{"formula": "CaAs2O6", "sg": "P-31m", "xc": "MACE-MPA-0+D3(BJ) (machine-learned potential)", "formation energy from the elements [eV/atom]": -2.03}
{"formula": "In2 P1 Sb1", "sg": "R3m, No. 160", "xc": "PBEsol", "formation energy from the elements [eV/atom]": -0.10}
{"formula": "Mo2 Se1 Te3", "sg": "Pmn21, No. 31", "case": "2D slab, 1 layer thick", "xc": "PET-MAD-S 1.6 (machine-learned potential)", "remark": "doubtful: it includes the strain energy of another functional's geometry", "formation energy from the elements [eV/atom]": -0.39}
{"formula": "Mn2FeNi", "sg": "P4mm", "xc": "LDA", "remark": "doubtful: it includes the strain energy of another functional's geometry", "formation energy from the elements [eV/atom]": 0.00}
{"formula": "WMoS3Te", "sg": "Pm", "case": "sheet, 1 layer", "xc": "LDA", "remark": "doubtful: it includes the strain energy of another functional's geometry", "formation energy from the elements [eV/atom]": -0.78}
{"formula": "Cl4 Cs2 Hg1", "sg": "P21, No. 4", "xc": "vdW-DF-cx", "remark": "doubtful: it includes the strain energy of another functional's geometry", "formation energy from the elements [eV/atom]": -1.57}
{"formula": "YScO3", "sg": "R3", "xc": "SevenNet-0 (machine-learned potential)", "formation energy from the elements [eV/atom]": -3.48}
{"formula": "Ca4 Ge1 N4", "sg": "P21/c, No. 14", "xc": "MACE-MPA-0 (machine-learned potential)", "formation energy from the elements [eV/atom]": -0.86}
{"formula": "Fe4Mn2CoPt", "sg": "P4/mmm", "xc": "PBE", "formation energy from the elements [eV/atom]": 0.05}
{"formula": "As1 Ga1 In2 P2", "sg": "Cm, No. 8", "xc": "revPBE", "formation energy from the elements [eV/atom]": -0.29}
{"formula": "In3GaPSb3", "sg": "Pmm2", "xc": "LDA", "formation energy from the elements [eV/atom]": -0.12}
{"formula": "HfSi", "sg": "P63/mmc", "xc": "PBEsol", "formation energy from the elements [eV/atom]": -0.46, "experimental value": "HfSi (Pnma): formation enthalpy -142 kJ/mol (298 K)"}
{"formula": "BiSbSeTe2", "sg": "C2/m", "xc": "LDA", "formation energy from the elements [eV/atom]": -0.25}
{"formula": "Zr5AlSn3", "sg": "P63/mcm", "xc": "r2SCAN", "formation energy from the elements [eV/atom]": -0.66}
{"formula": "L21 LuAu2In", "xc": "PBEsol", "formation energy from the elements [eV/atom]": -0.69}
{"formula": "Co2 Fe3 Ni1", "sg": "Cmmm, No. 65", "xc": "PBE", "formation energy from the elements [eV/atom]": -0.01}
{"formula": "C3 Hf2 V1", "sg": "P2/m, No. 10", "xc": "PET-OMAD-S (machine-learned potential)", "formation energy from the elements [eV/atom]": -0.76}
{"formula": "Br6 Cs2 Pb1 Sn1", "sg": "Fm-3m, No. 225", "xc": "MS2", "remark": "doubtful: it includes the strain energy of another functional's geometry", "formation energy from the elements [eV/atom]": -1.38}
{"formula": "Ge6 Hf4 Ni3 Pt3 Zr2", "sg": "Pmm2, No. 25", "xc": "PBE", "remark": "doubtful: it includes the strain energy of another functional's geometry", "formation energy from the elements [eV/atom]": -0.88}
{"formula": "Hf1 O4 Ti1", "sg": "C2/m, No. 12", "xc": "r2SCAN", "remark": "doubtful: it includes the strain energy of another functional's geometry", "formation energy from the elements [eV/atom]": -3.57, "experimental value": "Hf1 O4 Ti1 (orthorhombic alpha-PbO2 type, disordered, Pbcn): formation enthalpy -3.513 eV/atom (powder, 298 K, oxide-melt solution calorimetry with tabulated oxide enthalpies)"}
{"formula": "Ga5 In1 Te6", "sg": "Cm, No. 8", "case": "2D slab, 1 layer thick", "xc": "r2SCAN+D3(BJ)", "formation energy from the elements [eV/atom]": -0.36}
{"formula": "Bi3 Ge1 Sb1 Sn1 Te8", "sg": "Cm, No. 8", "xc": "PET-MAD-S 1.6 (machine-learned potential)", "remark": "doubtful: it includes the strain energy of another functional's geometry", "formation energy from the elements [eV/atom]": -0.20}
{"formula": "Al4 Ta1 Ti1", "sg": "Amm2, No. 38", "xc": "PET-MAD-S 1.6 (machine-learned potential)", "formation energy from the elements [eV/atom]": -0.39}
{"formula": "Nb1 Ru2 Ta1", "sg": "P4/mmm, No. 123", "xc": "PET-OMat-S (machine-learned potential)", "formation energy from the elements [eV/atom]": -0.26}